Calculated properties

1. ordered W0.5Mo0.5 (space group #40): PET-OMat-S (machine-learned potential) volume 16.2 Å³/atom
2. ZnIn2Te4 (space group I-4): PET-OMAD-S (machine-learned potential) volume 32.7 Å³/atom
3. Cs2RbSn3Br9 (space group P-3m1): DFT-PBE volume 40.7 Å³/atom
4. Pt6Si2Ge (space group #174): PET-OMAD-S (machine-learned potential) volume 14.6 Å³/atom
5. platinum(II) sulfide (PtS) (space group #131): DFT-PBEsol volume 18.3 Å³/atom [observed: volume 18.36 Å³/atom (diffraction)]
6. ordered Zr0.5Ti0.5O2 (space group #26): DFT-PBEsol volume 18.4 Å³/atom
7. CdZn3O4 (space group Pm): MACE-MPA-0 (machine-learned potential) volume 13.4 Å³/atom
8. MoNi3 (space group Pmmn): DFT-PBEsol volume 11.4 Å³/atom [observed: volume 11.90 Å³/atom (diffraction)]